* ZrTe2 in P-3m1: PBE+D3(BJ) (remark: without LO-TO splitting) ω_max(Γ) 224 cm⁻¹
* hexagonal YAlO3 in P63/mmc, -0.8% uniaxial strain along [1-100]: PBEsol V/N 11.6 Å3/atom [experiment: unstrained YAlO3 (P63/mmc): volume = 12.34 Å³/atom (diffraction)]
* CuBe2As2 in P-3m1: LDA bulk modulus B 102 GPa
* HfZr2VN4 in C2/m: PET-OMat-S (machine-learned potential) G_VRH 127.4 GPa, E_VRH 324.3 GPa, isotropic Poisson ratio (VRH) 0.273, vL (polycrystal) 6.892 km s⁻¹, transverse wave speed cT in a polycrystalline solid 3.853 km s⁻¹, Debye temperature from elastic wave velocities 568.8 K
* Sr2HfSnO6 in P4/m, +2% biaxial strain in the (001) plane: HSE06@PBE calculated lowest direct band-gap energy E_dir 5.415 eV
* Sr2TiSnO6 in P4/mmm: PBEsol calculated energy gap 1.90 eV
* PbSi4C3Ge2 in R3m, at p = 8 GPa: rev-vdW-DF2 average DOS within approximately ±0.2 eV of the Fermi level 0.199 states/eV per atom
* WZ InP: GFN1-xTB (tight binding) G_VRH 25.08 GPa, E_VRH 66.97 GPa, stiffness matrix element C11 102.4 GPa, stiffness matrix element C12 53.18 GPa, stiffness matrix element C13 43.25 GPa, stiffness matrix element C33 126.8 GPa [experiment: InP (F-43m): shear modulus = 34.3 GPa (isotropic average of measured elastic constants), Young's modulus = 95 GPa (polycrystal)]
* InGaAlP3 in P3m1: PET-MAD-S 1.6+D3(BJ) (machine-learned potential) softest optical mode frequency at q = 0 (negative if unstable) 57.83 cm⁻¹
* FePtNi6 in Cmcm, +0.75% biaxial strain in the (010) plane: PBEsol net spin moment 0.87 μB per atom
* Zn2SeTe in P-4m2: MACE-MPA-0 (machine-learned potential) V/N 26.7 Å3/atom
* RbLiTa2O6 in Pmm2: SevenNet-0 (machine-learned potential) G_VRH 75.68 GPa, E_VRH 191.4 GPa
* CdHgC2S6 in R-3: PET-OMat-S (machine-learned potential) softest optical mode frequency at q = 0 (negative if unstable) -71.73 cm⁻¹
* ScGa3B3 in R3m: MACE-MPA-0 (machine-learned potential) formation energy from the elements 0.23 eV atom⁻¹
* NaScZn4As4 in P2/m: PET-OMat-S (machine-learned potential) G_VRH 34.22 GPa, E_VRH 85.94 GPa, isotropic Poisson ratio (VRH) 0.256, vL (polycrystal) 4.480 km s⁻¹, transverse wave speed cT in a polycrystalline solid 2.567 km s⁻¹, Debye temperature from elastic wave velocities 312.2 K
* Mn2CO in R-3m: PBE (remark: doubtful: it includes the strain energy of another functional's geometry) formation energy from the elements -0.63 eV atom⁻¹